[LAK] Ag6CTe (P-6m2): calculated electronic band gap = 0.00 eV
[GGA-PBE] mercury selenide (HgSe) (P3₂21, trigonal): ⟨dNN⟩ = 2.530 angstrom, lattice parameter c = 9.972 angstrom, mean bond length between the Se site and its 2 nearest neighbours = 2.530 angstrom
[r²SCAN] copper (Cu): atomic volume = 11.5 Å³/atom; vs observed: volume = 11.81 Å³/atom (diffraction)
[PBE+D3(BJ)] W₂MoReTe₈ (tungsten molybdenum rhenium telluride) (Pm, monoclinic): D(E) averaged from about 0.4 eV below to about 0.4 eV above EF = 0.392 states/eV per atom
[r²SCAN] intermetallic NbCu (R3̄m, rhombohedral): D(E) averaged from about 0.2 eV below to about 0.2 eV above EF = 0.821 states/eV per atom, average band velocity magnitude at EF = 5.670 10⁵ m/s
[r²SCAN] HfTiNb₂Si₄ (hafnium titanium niobium silicide) (Pm, monoclinic): mean bond length between the Nb site and its 7 nearest neighbours = 2.669 angstrom
[MACE-MPA-0 (machine-learned potential)] Pt4S5Se3 (Cm): formation energy = -0.36 eV atom⁻¹
[optB88-vdW] monoclinic hafnium oxide, -1% uniaxial strain along [001]: directional harmonic mean hole mass ⟨1/mh*⟩⁻¹ = 2.299 m₀